DFT results

With HSE, we obtain for Cu2InAlO4 (#164) a theoretical largest gap near EF of 2.207 eV and a theoretical HOMO-LUMO energy gap ΔEHL of 2.207 eV.

Calculations on orthorhombic perovskite ScAlO3 (0 0 1) (7.5 Å slab) with r²SCAN yield a VBM depth below vacuum of 6.77 eV.

Calculations on Si5C3Ge2 (#8) with PET-MAD-S 1.6 (machine-learned potential) yield a compression modulus of 140 GPa.

Calculations on AlIn2Ga3As6 (10-10) (#157) (6.1 Å slab) with GGA-PBEsol yield an average nearest-neighbor distance ⟨dNN⟩ of 2.480 angstrom, a slab thickness d between the centres of the outermost atoms of 4.470 angstrom and a shortest interatomic distance of 2.428 angstrom.

Calculations on β-TaNO (0 0 1) (7.6 Å slab) with LDA yield a conduction band minimum below the vacuum level of 5.44 eV.

With LDA, we obtain for the (010) surface of ReCoP (Pnma) (3.8 Å film) a WF of 5.27 eV.

Calculations on TaNbSSe3 (#156) with PBE+D3(BJ) yield an a-axis lattice constant of 3.393 angstrom and a cell parameter along the c axis of 12.08 angstrom.

Calculations on an Ag-on-Cd substitution (Ag_Cd) in β-H2CdO2 (at a (0001) biaxial strain of +1% (ordered structure's axes), site fraction 1/6) with PBE0@PBE (remark: doubtful) yield a theoretical largest gap near EF of 2.660 eV. Experiment gives H2CdO2 (P-3m1) a band gap of 4.45 eV (nanostructure, 40 nm, optical absorption).

With LDA, we obtain for a neutral Mg vacancy (site 2 of 3) in Mg5ZnO6 (Cmmm) (24-atom cell) a net spin magnetic moment per cell of 0.000 Bohr magnetons and a highest spin moment of any atom of 0.000 Bohr magnetons.

With PBEsol+D3(BJ), we obtain for an isolated sheet of InSbTe3 (#160) (2-layer stack) (remark: doubtful) a WF of 5.11 eV.

With GGA-PBEsol, we obtain for B1 NaBr (1 1 0) (8.4 Å slab) a VBM depth below vacuum of 6.04 eV.

Calculations on an isolated sheet of InTe (#160) (2-layer stack) with r2SCAN+D3(BJ) (remark: doubtful) yield a conduction band minimum below the vacuum level of 3.95 eV.